Simulation summary

AsCuLi (P4/nmm) / r2SCAN meta-GGA / magnetic moment 0.00 μB per atom
KNaTl2Se4 (I422) / r²SCAN+rVV10 / calculated bandgap 1.22 eV
CaNNi (P4$_2$/mmc) / r2SCAN meta-GGA / ρ$_{ph}$(300 K) along the most conductive axis 2.90 uOhm cm / electrical resistivity anisotropy ratio (max/min) 41.81 / phonon-limited (1/ρ)(dρ/dT) at room temperature from r2SCAN 0.452 % per K
layered Li2MnO3 (C2/m) / r2SCAN meta-GGA / magnetic moment 0.00 μB per atom
CsH$_3$K$_2$Pd (P4/mmm) / r2SCAN meta-GGA / maximum zone-center phonon frequency without the nonanalytic correction 1746 cm^-1 / wavenumber of the most intense infrared absorption band 822 cm^-1 / IR intensity ratio I$_{max}$/ΣI 32 % / I$_{IR}$ of the most intense line 1638 km/mol per formula unit / total IR intensity per unit volume 31.70 km/mol per Å³
Sn$_3$Tl$_5$ (Cmcm) / r2SCAN meta-GGA / ΔH$_f$ 0.09 eV per atom
AlF$_4$Hg (P$\bar{1}$) / HSE06 hybrid DFT / calculated minimum direct energy gap 4.52 eV / calculated band gap including spin-orbit coupling 4.36 eV
BLuPd$_3$ (Pm$\bar{3}$m) / r2SCAN meta-GGA / ΔH$_f$ -0.63 eV per atom
Li$_5$O$_5$Pa (C2/m) / r2SCAN meta-GGA / calculated minimum direct energy gap 3.87 eV
αII-O$_5$PV, temperature: 300 / Boltzmann equation in r²SCAN+rVV10 / directionally averaged lattice thermal conductivity κ$_L$ at room temperature from the r2SCAN phonon BTE 9.90 W/(m K)
Ca$_2$Rh (Fm$\bar{3}$m) / r2SCAN meta-GGA / magnetic moment 0.00 μB per atom
C$_2$Cs$_2$N$_7$Na$_3$ (P1) / r2SCAN meta-GGA / electronic part of the relative permittivity (ε$_{el}$) 2.67 / minimum optical vibrational frequency 37 cm^-1 / ω$_{max}$(Γ) with LO–TO splitting 2160 cm^-1 / frequency of Na vibrating in phase with its periodic images 196 cm^-1
Hf2CP (P63/mmc) / r2SCAN meta-GGA / theoretical density 10.95 g/cm³ / signed distance to the hull of all other phases (positive above) 25 meV/atom / cohesive energy 7.17 eV per atom / DOS(E$_F$) 0.37 per eV per atom
PbTe$_2$Zn (P3m1) / r²SCAN+rVV10 / mean atomic volume 31.6 Å³/atom
ISbTe (P3m1) / r²SCAN+rVV10 / electron effective mass m* 0.46 m_e
DyHgSn (P$\bar{6}$2m) / r2SCAN meta-GGA / theoretical density 10.55 g/cm³ / signed distance to the hull of all other phases (positive above) 109 meV/atom / DOS(E$_F$) 0.66 per eV per atom
F$_9$RbZr$_2$ (Pnma) / r2SCAN meta-GGA (remark: without LO-TO splitting) / highest optical phonon frequency at Γ 552 cm^-1
O$_6$Pb$_3$U (Pnma) / r²SCAN, of the electrons alone, at long wavelengths / refractive index 2.362 / birefringence 0.094
La$_2$O$_6$U (P$\bar{3}$m1) / r2SCAN meta-GGA / magnetic moment 0.00 μB per atom
BeLiN (P2$_1$/c) / r2SCAN meta-GGA / electronic part of the relative permittivity (ε$_{el}$) 4.11 / minimum optical vibrational frequency 284 cm^-1 / ω$_{max}$(Γ) with LO–TO splitting 1148 cm^-1 / Pekar factor 1/ε$_∞$ − 1/ε_0 0.130
RaGa2Te4 (I422) / G₀W₀@r²SCAN (with r²SCAN's spin-orbit coupling added) / minimum vertical band gap from one-shot GW with spin-orbit coupling 1.99 eV / calculated energy of the minimum direct gap above E$_g$ in G₀W₀ with SO coupling 0.64 eV
rock-salt CoO (Fm-3m) / HSE06 hybrid DFT / ΔH$_f$ -1.46 eV per atom [measured: formation enthalpy -239.3 kJ/mol, or -1.24 eV/atom (cubic, 298 K)]
NaIr2Si2 (I4/mmm) / anisotropic Eliashberg theory in PBEsol / T$_c$ (aniso. Eliashberg) 0.5 K
hexagonal Li$_2$O$_2$ / HSE06 hybrid DFT / calculated bandgap 4.44 eV [measured: optical gap 3.0 eV (powder, 295 K, UV/Vis diffuse reflectance)]
2H-LiNbS2 (P63/mmc) / a calculation of effective masses (r²SCAN on HSE06's structure, without spin-orbit coupling) / mean hole effective mass m$_h$* 0.58 m_e / DOS effective mass of electrons m$_{de}$ 1.94 m_e / electron effective mass in the lightest direction 0.47 m_e / effective electron mass m$_n$* in the direction of largest mass 0.69 m_e / splitting between the lowest and next conduction bands at the conduction band minimum 0.75 eV / hole DOS mass 0.57 m_e
PrRh3B2 (P6/mmm) / r²SCAN+rVV10 / charge-current spin polarization P$_j$ (majority spin positive) 0.0 % / rms group velocity of electrons at the Fermi energy 4.83 10⁵ m/s / lowest intraband plasma frequency over all polarization directions 3.25 eV / resistivity × mean free path (ρλ) 11.1 10⁻¹⁶ Ω m² / ρλ figure of merit along the optimum axis 5.5 10⁻¹⁶ Ω m² / resistivity scaling figure of merit ρ$_0$ × λ (worst axis) 22.7 10⁻¹⁶ Ω m²
AlAsO$_4$ (Cmmm) / r2SCAN meta-GGA / m$_h$* along the heaviest direction 1.84 m_e / splitting between the top two valence bands at the VBM 0.77 eV / smallest vertical energy difference between the electron band and the next band near the CB edge 3.55 eV / closest approach in energy of the top valence band to the next lower band around the VBM 0.72 eV
CdLi$_2$Se$_2$ (P3m1) / r²SCAN+rVV10 / ΔH$_f$ -1.10 eV per atom
AgHg$_3$Pd$_2$Ra$_3$ (P$\bar{6}$2m) / PBEsol with the coupling to phonons / Sommerfeld coefficient 14.22 mJ/(mol K²)
AuInY (P$\bar{6}$2m) / phonons alone in r²SCAN, at 300 K / electron MFP at room temperature from r²SCAN 7.9 nm
CsF$_2$O$_6$RbW$_2$ (P1) / r2SCAN meta-GGA / magnetic moment 0.00 μB per atom
F$_{13}$KSb$_4$ (I4/m) / r²SCAN+D3 / theoretical density 4.61 g/cm³ / signed distance to the hull of all other phases (positive above) 64 meV/atom [measured: F13KSb4 (I-4): density 4.32 g/cm³ (measured density)]